Within Stillinger-Weber (force field), Cd5S2Se2Te in #119 is found to have an elastic stiffness c44 of 35.45 GPa.

Within DFT (PBEsol), CsPbI2Br in #47 (initial structure: P21/m) is found to have a volume of 43.9 Å3/atom. In experiments on CsPbI2Br (P21/m), the volume is 48.16 Å³/atom (295 K, diffraction).

WMoS2Se2 in P3m1 (-0.75% biaxial strain in the (0001) plane) was studied in optB86b-vdW, where its theoretical min. direct gap equals 1.540 eV. In the lab, WMoS2Se2 (alloy, P63/mmc) shows an optical gap of 1.74 eV (nanostructure, UV-Vis absorbance).

Within PBE+U, Rb2InMnF6 in #164 is found to have a total magnetic moment per atom of 0.00 μ_B/atom.

Within r2SCAN meta-GGA, a nanosheet of GeSb2Se4 (uniaxial strain εyy = +2%, y in-plane and ⊥ shortest lattice vector) (remark: doubtful) is found to have an ionisation energy of 4.96 eV.

Within DFT (PBE), In2Ge2O5 in #164 (remark: doubtful: the gap is so narrow that the bands may be inverted) is found to have a me* of 0.17 m₀.

Sc6InN7 in #71 (+4.5% shear deformation between [100] and [001]) was studied in DFT-LDA (remark: doubtful: the gap is so narrow that the bands may be inverted), where its directionally averaged hole effective mass (harmonic mean) equals 0.472 m₀.

Within r2SCAN meta-GGA, C40 MoSi2 is found to have an elastic stiffness c33 of 447.4 GPa, an elastic stiffness c44 of 155.8 GPa, a νH of 0.203, a longitudinal sound speed in the polycrystalline material of 8.351 km s⁻¹, a transverse elastic wave velocity in the polycrystal of 5.096 km s⁻¹ and a θD^el of 706.9 K. In the lab, MoSi2 (I4/mmm) shows a Poisson's ratio of 0.15 (single crystal, ultrasonic pulse echo at room temperature) and a Debye temperature of 684 K.

Li2ZrN2 in #164 was studied in GW (G0W0 from PBE), where its theoretical min. direct gap equals 3.272 eV.

HgGeNAs in #156 (lattice fixed to that of HgSiNAs) was studied in DFT (PBE), where its frequency of the lowest Γ-point optical mode (negative values denote imaginary frequencies) equals 44.40 cm^-1.

InAs (uniaxially strained by +1.5% along [111]) was studied in DFT (PBEsol), where its volume equals 28.4 Å3/atom. In experiments on unstrained InAs (F-43m), the volume is 27.79 Å³/atom (diffraction).

Within PBE+D3(BJ), SbVSe4 in #187 is found to have a formation energy from the elements of -0.26 eV/atom.